Computed values

CsSbSe2 in P21/c (on the r2SCAN+rVV10 structure) was studied in GLLB-SC, where its theoretical smallest direct gap equals 2.55 eV.
Within MS2, hcp Dy in P63/mmc is found to have a longitudinal velocity of sound of 2.95 km/s, a transverse sound velocity vt of 1.73 km/s and a Debye temperature (ΘD) of 183 K. As measured, Dy (P63/mmc) has a longitudinal speed of sound of 3000 m/s (hcp), a transverse speed of sound of 1.7 km/s and a Debye temperature of 183 K (low-temperature limit).
Within PBE0, wulfenite (PbMoO4) in I41/a (remark: the highest polar mode's) is found to have a TO(Γ) frequency of 783 cm^-1.
GdScS3 in Pnma was studied in HSE06+D3 (remark: in its own antiferromagnetic order), where its net spin moment equals 0.00 μ_B/atom.
Within vdW-DF3-opt2, CsTi3Bi5 in P6/mmm is found to have a mean atomic volume of 30.1 Å³/atom.
cubic Laves phase LuAl2 was studied in HSEsol, where its mean atomic volume equals 19.0 Å³/atom.
Within PBE0, FeBr2 in P-3m1 is found to have a spin magnetic moment μS on the iron atom of 3.65 μ_B. As measured, it has an ordered moment of 4.4 μB (CdI2-type, for Fe).
AuSe in C2/m was studied in OFR2, where its E_form equals -0.09 eV per atom. Experiment gives it a formation enthalpy of -7.9 kJ/mol (monoclinic, 298 K).
D019 Mg3Cd was studied in r2SCAN+D4, where its mean atomic volume equals 21.2 Å³/atom.
Be3Al2Si6O18 beryl was studied in MS2, where its theoretical smallest direct gap equals 5.95 eV. Experiment gives it a band gap of 8.9 eV (single crystal, 300 K, estimate from VUV reflection and luminescence excitation spectra).
Within revPBE+D3, zinc-blende InAs in F-43m is found to have a cell length a of 6.088 Å. As measured, it has a = 6.06 Å (300 K).
Tl2TeI6 in P21/c was studied in PBEsol, where its E_form equals -0.35 eV per atom.